DFT results

Compound, Symmetry, System, Theory, Remark, Formation energy per atom [eV atom⁻¹], experimental value
RuCoAl₂, "P4/mmm, tetragonal", -, GGA-PBE, doubtful: it includes the strain energy of another functional's geometry, -0.6, -
Ni₃Zn₂Pt, "C2/m, monoclinic", -, PET-OMat-S (machine-learned potential), -, -0.2, -
SrSnO₃ (strontium tin oxide), "Imma, orthorhombic", -, optB86b-vdW, doubtful: it includes the strain energy of another functional's geometry, -2.5, -
MoSeTe, "Cm, monoclinic", "2D sheet, 1 monolayer", LDA, doubtful: it includes the strain energy of another functional's geometry, -0.4, -
ordered MgS₀.₅Se₀.₅, "P4/mmm, tetragonal", -, GGA-PBEsol, -, -1.4, -
D024 ThPd₃, -, -, optB88-vdW, doubtful: it includes the strain energy of another functional's geometry, -1.0, formation enthalpy -344.4 kJ/mol (high-temperature direct synthesis calorimetry)
BaGa3Au2, P-3m1, -, r²SCAN, -, -0.5, -
CaMgHfGe₂, "Cmmm, orthorhombic", -, GGA-PBE, doubtful: it includes the strain energy of another functional's geometry, -0.5, -